Task: estimate the HSE06 result for RbMnP [P4/nmm] (remark: doubtful: the result may owe much to the strain of another method's geometry).
Answer: largest atomic spin magnetic moment 3.383 Bohr magnetons
When RbMnP (P4/nmm) is measured, the ordered moment is 3.87 μB (powder, for Mn, 12.5 K, neutron diffraction).

Q: What does LDA (VWN) give for Hg substituting for Ga in D03 Fe3Ga [Fm-3m] (25% Hg)?
A: The M_tot per cell is 24.11 Bohr magnetons and the largest atomic spin magnetic moment is 2.455 Bohr magnetons.

Task: estimate the optB86b-vdW result for W substituting for Cu in CuBC4N4 [P-43m] (1 in 4).
Answer: M_tot per cell 0.999 Bohr magnetons and largest atomic spin magnetic moment 0.277 Bohr magnetons

Task: estimate the HSE06+D3(BJ) result for a sheet of TiSn4S9Se [Cm] (2 layers).
Answer: ionization energy 6.69 eV

Task: estimate the PBEsol result for the (100) HoRu2Si2 surface [I4/mmm, #139] (4.1 Å film).
Answer: E_surf 2.34 J m⁻²

Task: estimate the r2SCAN result for a gallium dopant on a boron site in AlBNP [Pmc21, #26] (1 in 8).
Answer: theoretical widest gap in the density of states around EF 1.227 eV and theoretical E_LUMO − E_HOMO 1.227 eV

Q: What does r2SCAN give for P substituting for S (site 1 of 3) in a sheet of FeNb2S6 (1 in 18) (remark: doubtful: the cell's symmetry or starting geometry may have kept it from a lower structure)?
A: The a is 3.281 angstrom, the lattice parameter b is 17.77 angstrom, the vertical height h between the lowest and highest atoms is 3.611 angstrom, the average distance from the dopant site to its 3 nearest neighbors is 2.464 angstrom and the relative change in area per atom is -0.212 %.

Task: estimate the HSE06 result for a zirconium dopant on a hafnium site in HfTiP [P31m, #157] (1 in 9).
Answer: substitutional energy -0.31 eV

Q: What does r2SCAN+D4 give for the (110) surface of La2Si2O7 (lanthanum pyrosilicate) [C2/m, #12] (5.7 Å film)?
A: The E_vac − E_CBM is 1.32 eV.

Q: What does r2SCAN+SOC give for a neutral Sr interstitial in Sr2Cu6As5 [I4/mmm] (26-atom cell, from the pure elements) (remark: doubtful: it includes the strain energy of another functional's geometry)?
A: The E_f is 1.70 eV.

Task: estimate the HSE06 result for a neutral tellurium-site vacancy (site 2 of 7) in Cd2Hg3Zn2Te7 [Cm, #8] (42-atom cell) (remark: doubtful).
Answer: theoretical widest gap in the density of states around EF 0.366 eV

Q: What does r2SCAN+D3(BJ)-ATM give for the (101) Cs2TeCl4I2 surface [I4/mmm, #139] (18.8 Å film)?
A: The ionization energy is 5.89 eV.